Calculated properties

| crystal | space group | system | theory | remark | result | experiment |
|---|---|---|---|---|---|---|
| GaAlO3 | C2/m | - | HSE06 | - | computed band gap 5.19 eV | GaAlO3 (alloy, R-3c): band gap 6.45 eV (film, XPS energy-loss onset) |
| Mo3As | Pm-3n | slab: large | RPBE | −1.15 eV on another face | energy of oxygen adsorption with the revised Perdew–Burke–Ernzerhof (RPBE) functional -0.91 eV | - |
| Nb4O11Tl2 | P21/m, no. 11 | - | r2SCAN | - | bulk modulus B 41 GPa | - |
| BeCo3Ge3Ni2 | P3m1, no. 156 | - | r2SCAN | - | bulk modulus B 164 GPa | - |